At the DFT (PBEsol) level, CsNa₂SbO₄ (I-42m, no. 121) shows an elastic constant C33 of 44.39 GPa, an elastic constant C44 of 15.99 GPa, a Poisson's ratio (Hill average) of 0.301, a longitudinal speed of sound in a polycrystal of 3.865 km/s, a transverse speed of sound in a polycrystal of 2.063 km/s and an elastic Debye temperature of 261.6 K.
According to HSE06 hybrid DFT, ZrTa₂ (Fd-3m, no. 227) has a formation energy of 0.12 eV per atom.
According to HSE06 hybrid DFT, CsTlTe (P3m1) has a calculated band gap of 2.16 eV.
According to LC-ωPBE, YScAlN3 (P3m1) has a calculated band gap of 6.16 eV.
According to rSCAN, VPt (Pm-3m, no. 221) has a volume of 15.1 Å³ per atom. As measured, VPt (P4/mmm) has a volume of 14.08 Å³/atom (diffraction).
According to HSE06 hybrid DFT, KRbLaYTe2S2 (P2/m) (remark: doubtful) has a mean electron effective mass of 0.47 electron masses.
At the DFT (PBEsol) level, TiAgZnAl (Pmmm, no. 47) shows a volume of 15.5 Å³ per atom.
At the PBEsol0 level, Na₂TeO₄ (I4/mmm, no. 139) shows a calculated smallest direct gap of 4.543 eV.
According to PET-OMat-S (machine-learned potential), LaGe₅ (Immm, no. 71) (ε_biax = +2.25% in the (100) plane, all other strains zero) (remark: without LO-TO splitting) has a highest zone-center phonon frequency of 196 cm⁻¹.
According to r²SCAN+D4, Zn₂SSe (I4₁/amd, no. 141) (at a pressure of 2 GPa) has a density of states within about 0.2 eV of the Fermi level of 0.189 states/eV per atom.
At the r2SCAN meta-GGA level, Hf₄IrAg (P4/mmm, no. 123) shows a density of states within about 0.4 eV of the Fermi level of 0.528 states/eV per atom and a highest zone-centre vibration of the computed cell of 177.4 cm⁻¹.
According to DFT (PBEsol), Nb6NiPt (Pm-3) has a lowest optical phonon at the zone centre (negative if imaginary) of 93.61 cm⁻¹.